DFT results

formula & space group & system & theory & cell volume per atom [Å3/atom] & measured \\
\hline
CdBi4Te7 & P-3m1 & at 4 GPa & GFN1-xTB (tight binding) & 28.5 & - \\
hexagonal close-packed Ag & - & (0001) plane strained biaxially by -2% & DFT (LDA) & 15.7 & unstrained Ag (P63/mmc): volume = 17.81 Å³/atom (diffraction) \\
Si₂CGe & Cm & (001) plane strained biaxially by -0.5% & rVV10 & 18.5 & - \\
ordered SrSn₀.₅Ge₀.₅F₄ & P4mm & - & r2SCAN+rVV10 & 14.7 & - \\
Ag₂PbAsI & P3m1 & (0001) plane strained biaxially by -1.5% & MACE-MPA-0 (machine-learned potential) & 29.1 & - \\
hcp Ru & - & - & GFN1-xTB (tight binding) & 14.1 & volume = 13.57 Å³/atom (diffraction) \\
SnGe₄Si & P3m1 & - & PET-OMat-S (machine-learned potential) & 25.2 & - \\
Ta4CN3 & Cmmm & - & DFT-PBE & 10.9 & - \\
Ni20Ga3B6 & Fm-3m & - & DFT-PBE & 10.0 & - \\
ordered W₀.₂₅Mo₀.₇₅Se₀.₅Te₁.₅ & P3m1 & -3% [11̄00] uniaxial strain & rev-vdW-DF2 & 23.7 & - \\
Mn₂PtNi₅ & P4/mmm & -3% [100] uniaxial strain & PET-OMat-S (machine-learned potential) & 11.8 & - \\
galena (PbS) & - & +1% [110] uniaxial strain & DFT-PBEsol & 25.8 & unstrained PbS (Fm-3m): volume = 25.98 Å³/atom (200 K, diffraction) \\
In₃Al₃As₂Sb₄ & Cm & +1.5% [001] uniaxial strain & SevenNet-0 (machine-learned potential) & 30.7 & - \\
CaYGaO₄ & I4mm & - & MACE-MPA-0 (machine-learned potential) & 12.3 & - \\
Tl₂CdGeTe₄ & I4̄2m & - & DFT-PBEsol & 30.2 & volume = 31.08 Å³/atom (175 K, diffraction) \\
Au2CuAl & I-4m2 & - & r2SCAN+rVV10 & 15.0 & - \\
TaMn₂ Laves phase & - & - & DFT-r2SCAN & 12.8 & volume = 13.26 Å³/atom (diffraction) \\
ordered In₀.₅Ga₀.₂₅Al₀.₂₅N & P3m1 & - & DFT-PBEsol & 13.2 & - \\
Hf₃NbO₈ & Pm3̄m & (001) plane strained biaxially by +1.5% & PET-OMat-S (machine-learned potential) & 11.1 & - \\
SrBiFeMnO6 & R3 & - & PET-OMat-S (machine-learned potential) & 12.1 & - \\
InAlNAs & R3m & - & MS2 & 17.2 & - \\
Hf2Zr3O10 & R-3m & - & PET-MAD-S 1.6 (machine-learned potential) & 10.9 & - \\
Hg₃Se₂ & P4̄2₁m & - & DFT-PBEsol & 26.6 & - \\
InGaAs2 & P3m1 & -0.5% biaxial strain in the (0001) plane & DFT-PBE & 26.5 & - \\